Computed values

| crystal | space group | system | functional | remark | calculated band gap [eV] | experiment |
|---|---|---|---|---|---|---|
| LiFeI4 | I-4 | - | r²SCAN50 | - | 5.24 | - |
| ZrSc₂CdO | No. 123 | on the lattice of MgSc2ZrO | hybrid DFT (HSE06) | - | 0.00 | - |
| Al₂GaN₂P | No. 156 | -0.75% uniaxial strain along [11-20] | hybrid DFT (HSE06) | - | 0.00 | - |
| RuWVTa | No. 99 | -3% uniaxial strain along [110] | MS0 | - | 0.00 | - |
| Ca6SnPbNF | F-43m | - | B3PW91 | - | 1.00 | - |
| SnMgK₂Se₄ | No. 82 | - | hybrid DFT (HSE06) | - | 2.81 | - |
| Ga₃N₂As | No. 119 | - | DFT (r2SCAN) | - | 0.00 | - |
| Cs3La3Te5S | Cm | - | DFT-PBEsol | - | 1.69 | - |
| AlPd₂Nb | No. 123 | at 4 GPa | HISS | - | 0.00 | - |
| Hg₄MgSe₂Te₃ | No. 160 | on the lattice of CdHg4Se2Te3 | PBE0 | - | 0.58 | - |
| Sn₂Ag | No. 194 | on the lattice of AgIn2 | hybrid DFT (HSE06) | - | 0.00 | - |
| B₃PAsSb | No. 156 | - | GW (G0W0 from PBEsol) | - | 1.05 | - |
| Mg3N2 | R-3c | - | MS1 | - | 1.57 | Mg3N2 (anti-bixbyite, Ia-3): band gap 2.8 eV |
| MgNaSbO₄ | No. 82 | at 20 GPa | SCAN+rVV10 | - | 2.17 | - |
| Rh₂BaGeAs | No. 107 | +3% biaxial strain in the (001) plane, other dimensions held | DFT (LDA) | - | 0.00 | - |
| Ge₂BiNbO₆ | No. 146 | - | DFT (r2SCAN) | - | 2.01 | - |
| AlCo₂Ta | No. 225 | -2.25% uniaxial strain along [110], other dimensions held | hybrid DFT (HSE06) | - | 0.00 | - |
| Zn₄Cd₄S₇Se | No. 156 | on the lattice of Mg4Zn4S7Se | DD-RSH-CAM | - | 2.48 | - |
| Li₂H₆PtO₆ | No. 147 | - | HSE06+D3 | - | 4.60 | - |
| SnSi2 | I41/amd | -2.25% biaxial strain in the (001) plane | r²SCANh | doubtful | 0.63 | - |
| Mn₄PdCo₃ | No. 229 | - | DFT (r2SCAN) | - | 0.00 | - |
| orthorhombic CdP₂ | - | -1.5% uniaxial strain along [010] | GW (G0W0 from PBE) | - | 1.98 | unstrained CdP2 (P43212): band gap 2.06 eV (single crystal, 300 K) |
| Be2Zn3S4Se | I-4m2 | +2.4% shear strain between [100] and [001] | r²SCAN0 | - | 4.81 | - |
| CaRbCsH₄ | No. 107 | +1.5% shear strain between [100] and [001] | PBE0 | - | 4.93 | - |
| InAlTe3 | P21/m | +1.2% shear strain between [010] and [001] | r²SCAN+D3(BJ) | - | 0.76 | - |
| In₄As₃Sb | No. 160 | - | DFT (r2SCAN) | - | 0.00 | - |
| CdMgTeS | No. 6 | - | hybrid DFT (HSE06) | - | 1.90 | - |
| YLuV2Se8 | I-4 | - | hybrid DFT (HSE06) | - | 0.85 | - |
| InLiAs | No. 164 | - | r²SCAN+rVV10 | - | 0.24 | - |
| CaSrO₂ | No. 123 | at 8 GPa | SCAN | - | 3.73 | - |
| Sn₃SSe₅ | No. 146 | +2.4% shear strain between [1-100] and [11-20] | HSE06+D3(BJ) | - | 1.30 | unstrained Sn3SSe5 (alloy, P-3m1): optical gap 1.41 eV (300 K, piezoreflectance) |
| RbHS | Cmcm | at 3 GPa, started as Ama2 | DFT (r2SCAN) | - | 3.84 | - |